Computed values

- hexagonal W4GaAlC2 [P-6m2], on the lattice of Cr4GaAlC2: GGA-PBE DOS within ~0.2 eV of EF 0.451 states/eV per atom
- monoclinic LiAgTaNbO6 [C2]: WC mh* (harmonic average over directions) 2.467 m_e
- orthorhombic sodium lanthanum titanate [Pmm2]: DFT-LDA lattice constant a 3.818 Å, b-axis lattice constant 7.737 Å, c 3.819 Å, D_calc 5.205 g cm⁻³, mean NN distance 2.058 Å, shortest bond length from O to its first coordination sphere 1.864 Å
- orthorhombic BaI2 [Pnma], +1.5% biaxial strain in the (001) plane: GGA-PBE calculated Eg^dir 3.549 eV
- orthorhombic Sc2AlN3 [Immm]: GGA-PBEsol K0 222 GPa
- Ba2PbSb2 [Cmc21]: GGA-PBEsol D_calc 6.298 g cm⁻³, mean NN distance 3.185 Å, lattice constant a 4.758 Å, b-axis lattice constant 21.58 Å, c 7.451 Å, average first-shell bond length around the Sb site 3.013 Å
- orthorhombic CaZnO2 [Cmmm]: DFT-LDA min. optical phonon freq. at Γ (imag. as negative) 58.80 cm^-1
- trigonal ZrTa2N3 [P-3m1]: GGA-PBE ΔHf -1.17 eV/atom
- orthorhombic Fe2CoNiB2 [Fmm2]: r²SCAN DOS within ~0.2 eV of EF 0.584 states/eV per atom, spin polarisation of the electronic states near the Fermi level -47.71 %, largest local spin magnetic moment μ_spin 2.247 Bohr magnetons
- trigonal HgZnSe2 [P3m1]: r²SCAN mean atomic volume 26.0 Å³ per atom
- hexagonal CaGa2 [P6/mmm], started as P-3m1: DFT-LDA Fermi-level density of states 0.474 states/eV per atom, average electron speed at the Fermi level 6.773 10⁵ m/s
- monoclinic Ga2InBN4 [Pm]: optB88-vdW calculated band gap 1.33 eV
- tetragonal SrBaHfZrO6 [P4/mmm]: r²SCAN lattice constant a 4.156 Å, c 16.63 Å, D_calc 6.831 g cm⁻³, mean NN distance 2.238 Å
- cubic Ni3O4 [Fd-3m]: GGA-PBE D_calc 5.921 g cm⁻³, mean NN distance 1.922 Å, lattice constant a 8.136 Å, average first-shell bond length around the Ni site 1.942 Å
- tetragonal stannic sulfide [I4/m]: SCAN (remark: doubtful: it includes the strain energy of another functional's geometry) ΔHf -0.38 eV/atom [observed: SnS2 (P-3m1): formation enthalpy -167.4 kJ/mol (298 K)]
- tetragonal PtGe3Se3Te [P4/mmm], +1% uniaxial strain along [110]: BLYP (remark: doubtful) DOS within ~0.2 eV of EF 0.225 states/eV per atom
- Ba3ZnMnO6 [R-3c]: PBE+U largest local spin magnetic moment μ_spin 3.150 Bohr magnetons
- cubic RbSbP2 [Fd-3m], on the lattice of CsSbP2: GGA-PBE DOS within ~0.2 eV of EF 0.964 states/eV per atom
- trigonal SnSi5C6 [P3m1], at 6 GPa: r²SCAN mh* (harmonic average over directions) 0.609 m_e
- tetragonal barium zirconium oxide [I4/mcm]: GGA-PBEsol D_calc 6.296 g cm⁻³, mean NN distance 2.240 Å, lattice constant a 5.899 Å, c 8.384 Å, average first-shell bond length around the Ba site 2.896 Å [observed: BaZrO3 (Pm-3m): density 6.26 g/cm³ (pycnometry)]
- tetragonal GeBiInSe4 [I-4m2]: PET-OMAD-S (machine-learned potential) (remark: without LO-TO splitting) highest optical phonon frequency at Γ 152 cm^-1
- marcasite-type osmium diantimonide, -1% uniaxial strain along [100]: GGA-PBEsol calculated band gap 0.34 eV [observed: unstrained OsSb2 (Pnnm): band gap 0.2 eV]
- orthorhombic Ba2ScTaO6 [Pmm2], +3% uniaxial strain along [100], other dimensions held: GGA-PBE calculated Eg^dir 1.517 eV [observed: unstrained Ba2ScTaO6 (Fm-3m): band gap 4.66 eV (powder, diffuse reflectance)]
- LiTa2O5 [Cmcm]: AM05 min. optical phonon freq. at Γ (imag. as negative) 53.57 cm^-1
- MnCoS [F-43m]: SCAN DOS within ~0.4 eV of EF 0.590 states/eV per atom, spin polarisation of the electronic states near the Fermi level 99.50 %, largest local spin magnetic moment μ_spin 3.628 Bohr magnetons
- P-aurous bromide: PBE+D3(BJ) min. optical phonon freq. at Γ (imag. as negative) 21.28 cm^-1, orientationally averaged electronic relative permittivity εr,∞ 6.323, zero-frequency electronic refractive index (directional average) 2.514
- monoclinic MnFeGa2F10 [C2/m], +3% biaxial strain in the (001) plane, other dimensions held: GGA-PBE (remark: doubtful) E_strain 14.64 meV/atom
- rhombohedral cadmium metastannate [R32], +2.25% uniaxial strain along [1-100], other dimensions held: GGA-PBEsol (remark: doubtful) mh* (harmonic average over directions) 1.740 m_e
- monoclinic HfTi3Si2Ge2 [Pm], -2.25% biaxial strain in the (001) plane, other dimensions held: GGA-PBE DOS within ~0.2 eV of EF 0.305 states/eV per atom
- GaAlO3 [Cm], -1% uniaxial strain along [010]: GGA-PBE mh* (harmonic average over directions) 3.617 m_e, E_strain 1.017 meV/atom, uniaxial stress σ (positive in tension) -2.963 GPa
- trigonal MgZnO2 [P3m1], -0.75% biaxial strain in the (11-20) plane: GGA-PBE strain component in the direction normal to (11-20) 0.765 %
- orthorhombic SnSi4C5 [Imm2], -0.5% biaxial strain in the (001) plane: GGA-PBEsol (remark: doubtful) orientationally averaged electronic relative permittivity εr,∞ 7.699, zero-frequency electronic refractive index (directional average) 2.775